crystal  symmetry  case  functional  remark  result  observed
monoclinic Ca2Bi3  C2/m  -  HSE  -  calculated electronic band gap 0.0 eV  -
MgZn7O8  C2  neutral O vacancy (site 4 of 4), 32-atom cell, from the pure elements  r²SCAN  -  energy of formation 4.6 eV  -
Y3Si2  P4/mbm  -  r²SCAN  -  formation enthalpy -0.8 eV atom⁻¹  -
B20 PdAl  -  (110)-oriented surface, film thickness 10.3 Å  GGA-PBEsol  -  surface energy per unit area 1.9 J/m^2  -
tetragonal Ga2AsBi  I-42d  (110)-oriented surface, film thickness 6.4 Å  EV93  -  ionization potential (IP) 4.1 eV  -
monoclinic NbWAl6  C2/m  -  PET-OMat-S (machine-learned potential)  -  average volume per atom 16 Å³ per atom  -
Ag5Cu3  Pmm2  Au substituting for Cu (site 2 of 2), 1 in 12  BEEF-vdW  -  electronic density of states near the Fermi level (within about 0.4 eV) 0.269 states/eV per atom  -
Ti2ZnAl  P4/mmm  (110) surface, 7.9 Å film  GGA-PBEsol  -  electronic density of states near the Fermi level (within about 0.2 eV) 1.171 states/eV per atom  -
CuAlSTe  I212121  Cd substituting for Al, 1 in 8  GGA-PBEsol  -  substitutional energy 0.9 eV  -
WSTe  Imm2  sheet, 1 layer  TASK  -  calculated electronic band gap 1.5 eV  -
tetragonal ScZrTiAl  P4/nmm  neutral antisite Zr on the Ti sublattice, 32-atom supercell  OFR2  -  electronic density of states near the Fermi level (within about 0.4 eV) 1.018 states/eV per atom  -
tetragonal ordered In0.875Al0.125As  I-4m2  Zn dopant on an In site (site 2 of 2), 1-in-14 replacement  HSE  doubtful: it includes the strain energy of another functional's geometry  substitutional energy 0.8 eV  -
rhombohedral TlCu2InCl6  R-3  Ti dopant on an In site, 1-in-4 replacement  DD-RSH-CAM  -  total spin moment per cell 1 μB; maximum spin magnetic moment on a single atom 0.919 μB  -
thortveitite-type lutetium disilicate  -  vanadium dopant on a Si site, 1-in-6 replacement  r2SCAN+rVV10  -  total spin moment per cell 1 μB; maximum spin magnetic moment on a single atom 0.775 μB  -
monoclinic ordered In0.6Al0.4P  C2  -  HSE  -  calculated maximum bandgap in the neighbourhood of the Fermi energy 2.378 eV; calculated E_LUMO − E_HOMO 2.378 eV  In0.6Al0.4P (alloy, P63mc): band gap = 2.23 eV (nanostructure, 300 K, photoluminescence)
tetragonal Ba2In4GeSn3  P-4m2  neutral In vacancy defect (site 3 of 3), 30-atom supercell, referenced to the pure elements  GGA-PBEsol  -  energy of formation 0.3 eV  -
tetragonal Cs2VF4  I4/mmm  (001)-oriented surface, film thickness 14.6 Å  r²SCAN  not the ground state  net spin moment 0.4 μ_B/atom  -
orthorhombic MgCuO2  Cmme  Li dopant on a Cu site, 1-in-8 replacement  PET-MAD-S 1.6 (machine-learned potential)  -  substitutional energy -2.6 eV  -
MgMn5O8  I-4m2  Fe substituting for Mn (site 1 of 2), 1 in 10  LDA  not the ground state; doubtful: it includes the strain energy of another functional's geometry  substitutional energy 0.8 eV  -
tetragonal Zr2TiSi2  P4/mbm  (100)-oriented surface, film thickness 13.6 Å  GAM  -  electronic density of states near the Fermi level (within about 0.2 eV) 1.020 states/eV per atom  -
Au2Cu2Sn  I4mm  Cd substituting for Au (10-fold site), 1 in 10  r²SCAN  -  lattice constant a 3.386 Å; lattice parameter c 14.47 Å; mean distance between the dopant and its 10 nearest neighbours 2.816 Å; atomic volume change ΔΩ/Ω0 0.815 %  -
wurtzite carborundum  -  Se dopant on a Si site, 1-in-18 replacement  WC  doubtful: it includes the strain energy of another functional's geometry  substitutional energy 5.9 eV  -
triclinic La4AlSbSeS  P-1  -  HSE  -  calculated electronic band gap 0.0 eV  -
hexagonal CeSeH  P6_3/mmc  As dopant on a Se site, 1-in-8 replacement  HSE  -  total spin moment per cell 7 μB; maximum spin magnetic moment on a single atom 0.839 μB  -
alpha-quartz germanium oxide  -  Cd dopant on a Ge site, 16.7% Cd-doped  r²SCAN  -  total spin moment per cell 2 μB; maximum spin magnetic moment on a single atom 0.489 μB  -
orthorhombic Sr2Ir2CuSi3  Amm2  (010)-oriented surface, film thickness 6.3 Å  HSE  -  calculated electronic band gap 0.0 eV  -
orthorhombic Y4Ni3Ga  Pmm2  -  AM05  -  electronic density of states near the Fermi level (within about 0.4 eV) 0.798 states/eV per atom  -
hexagonal KAs4O6Br  P6/mmm  Cd dopant on an As site, 1-in-12 replacement  GGA-PBEsol  -  substitutional energy 2.3 eV  -
tetragonal ScGeTaO6  P4_2nm  (100)-oriented surface, film thickness 4.6 Å  GGA-PBEsol  -  electron affinity (EA) 4.2 eV  -
hcp elemental iron  P6_3/mmc  substitutional Zn dopant, 1-in-36 replacement  r²SCAN  doubtful: it includes the strain energy of another functional's geometry  substitutional energy -5.3 eV  -
tetragonal Mg2Pt6B  P4/mmm  neutral Pt self-interstitial, 36-atom supercell  r²SCAN  -  largest displacement of a host atom 0.531 Å  -
tetragonal Au5InGe  P4/mmm  Si dopant on an In site, 1-in-4 replacement  r²SCAN  -  lattice constant a 4.456 Å; lattice parameter c 6.615 Å; mean distance between the dopant and its 12 nearest neighbours 2.916 Å; atomic volume change ΔΩ/Ω0 -0.232 %  -